When TiWC₂ in P6₃/mmc (compare: mixture) is calculated with DFT-PBEsol, the V_PBEsol is 9.94 Å3/atom and the E_f (PBEsol) is -0.601 eV per atom. When Mg₅Ir₂Pt in I4₁/amd (compare: mixture) is calculated with DFT-PBEsol, the V_PBEsol is 15.77 Å3/atom and the E_f (PBEsol) is -0.384 eV per atom. We ran DFT-PBEsol on Rb₂PtCl₄ in P4/mmm (compare: mixture) and found that its V_PBEsol is 31.65 Å3/atom and its E_f (PBEsol) is -1.400 eV per atom. We ran DFT-PBEsol on HfCo₃B₂ in P6/mmm (compare: mixture) and found that its V_PBEsol is 9.94 Å3/atom and its E_f (PBEsol) is -0.649 eV per atom. In the lab, it shows a volume of 10.27 Å³/atom (diffraction). We ran DFT-PBEsol on Ba₃Er₂O₆ in R3̄c (compare: mixture) (remark: 4f levels left out) and found that its V_PBEsol is 17.10 Å3/atom and its E_f (PBEsol) is -3.111 eV per atom. We ran DFT-PBEsol on Gd(OH)3 in P21 (compare: structure) and found that its V_PBEsol is 8.59 Å3/atom, its E_f (PBEsol) is -1.972 eV per atom and its largest atomic magnetic moment calculated with the PBEsol functional is 6.83 Bohr magnetons. Measurements on Gd(OH)3 (P63/m) find a volume of 9.00 Å³/atom (diffraction). When PdSn₄ in Ccce (compare: mixture) is calculated with DFT-PBEsol, the V_PBEsol is 23.55 Å3/atom and the E_f (PBEsol) is -0.276 eV per atom. As measured, it has a volume of 23.55 Å³/atom (diffraction) and a formation enthalpy of -135 kJ/mol, or -0.2798 eV/atom. We ran DFT-PBEsol on SrUTi₂O₆ in Pmn2₁ (compare: mixture) and found that its V_PBEsol is 11.71 Å3/atom, its E_f (PBEsol) is -3.047 eV per atom and its largest atomic magnetic moment calculated with the PBEsol functional is 1.86 Bohr magnetons. When rock-salt ScAs in Fm-3m (compare: elements) is calculated with DFT-PBEsol, the V_PBEsol is 19.79 Å3/atom and the E_f (PBEsol) is -1.421 eV per atom. Measurements on ScAs (Fm-3m) find a volume of 20.39 Å³/atom (diffraction) and a formation enthalpy of -272.7 kJ/mol (NaCl type, 298 K). We ran DFT-PBEsol on Cs₃CrO₄F in I4/mcm (compare: mixture) and found that its V_PBEsol is 21.25 Å3/atom and its E_f (PBEsol) is -2.214 eV per atom. We ran DFT-PBEsol on LiSr₂FeN₂ in P4₂/mnm (compare: mixture) and found that its V_PBEsol is 17.58 Å3/atom, its E_f (PBEsol) is -0.531 eV per atom and its largest atomic magnetic moment calculated with the PBEsol functional is 2.17 Bohr magnetons. When CrOCl in Pmmn (compare: mixture) is calculated with DFT-PBEsol, the V_PBEsol is 16.49 Å3/atom, the E_f (PBEsol) is -1.599 eV per atom and the largest atomic magnetic moment calculated with the PBEsol functional is 2.38 Bohr magnetons. As measured, it has a formation enthalpy of -566.47 kJ/mol (298 K). We ran DFT-PBEsol on Ba₂Cu₃O₄Br₂ in I4/mmm (compare: mixture) and found that its V_PBEsol is 20.13 Å3/atom, its E_f (PBEsol) is -1.466 eV per atom and its largest atomic magnetic moment calculated with the PBEsol functional is 0.39 Bohr magnetons. When it is measured, the volume is 20.31 Å³/atom (diffraction). We ran DFT-PBEsol on ScBeGe in I4₁md (compare: elements) and found that its V_PBEsol is 15.29 Å3/atom and its E_f (PBEsol) is -0.626 eV per atom. When Sr₂RuN₂ in I4/mmm (compare: mixture) is calculated with DFT-PBEsol, the V_PBEsol is 18.59 Å3/atom and the E_f (PBEsol) is -0.505 eV per atom. When NaCaSbO4 in P2/m (compare: mixture) is calculated with DFT-PBEsol, the V_PBEsol is 12.71 Å3/atom and the E_f (PBEsol) is -2.095 eV per atom. We ran DFT-PBEsol on Ti₂B₂C in R3̄m (compare: mixture) and found that its V_PBEsol is 9.00 Å3/atom and its E_f (PBEsol) is -1.037 eV per atom. We ran DFT-PBEsol on Hf₃Ni₃Sb₄ in I4̄3d (compare: mixture) and found that its V_PBEsol is 18.11 Å3/atom and its E_f (PBEsol) is -0.626 eV per atom. When Ti7Ni16Si6 in Fm-3m (compare: mixture) is calculated with DFT-PBEsol, the V_PBEsol is 11.86 Å3/atom and the E_f (PBEsol) is -0.701 eV per atom. We ran DFT-PBEsol on ZrCuZn in Imma (compare: structure) and found that its V_PBEsol is 15.36 Å3/atom, its E_f (PBEsol) is -0.217 eV per atom and its largest atomic magnetic moment calculated with the PBEsol functional is 0.46 Bohr magnetons. We ran DFT-PBEsol on Si7B6O23 in Ima2 (compare: mixture) and found that its V_PBEsol is 24.45 Å3/atom and its E_f (PBEsol) is -2.647 eV per atom. When CsYCdTe₃ in R3m (compare: structure) is calculated with DFT-PBEsol, the V_PBEsol is 36.80 Å3/atom and the E_f (PBEsol) is -1.042 eV per atom. We ran DFT-PBEsol on Hf₃Os₃BeSi₂ in P6̄2m (compare: mixture) and found that its V_PBEsol is 14.66 Å3/atom and its E_f (PBEsol) is -0.819 eV per atom. We ran DFT-PBEsol on Pd₃Sb in Fm3̄m (compare: mixture) and found that its V_PBEsol is 15.89 Å3/atom and its E_f (PBEsol) is -0.385 eV per atom.